Computed values

## PbGe₃S₄ (Pmmm, No. 47)
DFT-LDA results
electronic density of states near the Fermi level (within about 0.2 eV): 0.018 states/eV per atom

## C₇H₄Br₂O (P2₁/m, No. 11)
rVV10 results
volume per atom: 12.6 Å3/atom
expt.: volume = 12.96 Å³/atom (123 K, diffraction)